Compound & Symmetry & System & observed & Functional & Remark & Result \\
\hline
Bi2AgF8 & C2/m & - & - & PBEsol & - & lowest optical phonon frequency at Γ (imaginary shown as negative) 46.14 cm^-1 \\
Co3MnMgO8 & C2 & neutral Mn_i defect, supercell size: 26 atoms & - & PBEsol & - & greatest distance moved by any host atom 2.022 angstrom \\
In5GaP6 & C2 & - & - & HSE06 & - & cell volume per atom 24.7 Å3/atom \\
hexagonal β-CuCNS & - & Sb_Cu defect, 1 out of 8 & undoped CuCNS (P63mc): band gap = 3.6 eV & DSH & - & calculated largest spacing between adjacent energy levels near the Fermi level 2.282 eV; calculated energy of the lowest unoccupied state relative to the highest occupied state 2.282 eV \\
Ge11Si & C2 & neutral V_Si defect, supercell size: 48 atoms & - & r2SCAN & - & average nearest-neighbor outward relaxation at the defect site -0.386 angstrom; greatest distance moved by any host atom 0.408 angstrom \\
Mg2BaSi2 & I4/mmm & K_Ba defect, 1 out of 5 & - & OFR2 & doubtful: it includes the strain energy of another functional's geometry & energy of substitution 1.31 eV \\
Cu3ScAl2SiSe8 & P-4 & - & - & TASK & - & electron effective mass m* 1.27 m₀ \\
Ge3NO4F3 & R3 & - & - & r2SCAN+rVV10 & - & median ħω of optical transitions 7.334 eV \\
HgK2Te2 & C2/m & (010) surface plane, t_film = 10.6 Å & - & r2SCAN & - & E_surf 0.14 J/m2 \\
PtCsF6 & R-3m & (11-20) surface plane, t_film = 4.0 Å & - & HSE06 & - & E_vac − E_F 8.78 eV \\
CoTa4P & P4/mcc & neutral V_Co defect, supercell size: 24 atoms & - & HSEsol & - & average DOS within approximately ±0.4 eV of the Fermi level 0.556 states/eV per atom \\
TiPbO3 & C2/m & (010) surface plane, t_film = 7.6 Å & TiPbO3 (P4mm): ionisation energy = 6.9 eV (valence band maximum relative to vacuum) & r2SCAN+rVV10 & - & VBM depth below vacuum 5.27 eV \\
InSb & Cmcm & - & - & HSE06 & - & average DOS within approximately ±0.4 eV of the Fermi level 0.299 states/eV per atom \\
YNb2Ru3 & P4/mmm & (110) surface, 4.4 Å film & - & r2SCAN & - & average DOS within approximately ±0.2 eV of the Fermi level 0.693 states/eV per atom \\
3R-InAgO2 & - & Te_Ag defect, Te doping level: 14.3% & - & PBEsol & doubtful & total spin magnetic moment of the cell 0.307 μ_B; maximum local spin moment 0.047 μ_B \\
1T-TiS2 & P-3m1 & Y_Ti defect, 1 out of 9 & - & r2SCAN+D3(BJ) & - & lattice parameter a 3.473 angstrom; unit cell dimension c 5.635 angstrom; average nearest-neighbor distance at the 6-coordinate dopant site 2.634 angstrom; per-atom volume change ΔV/V_0 3.007 % \\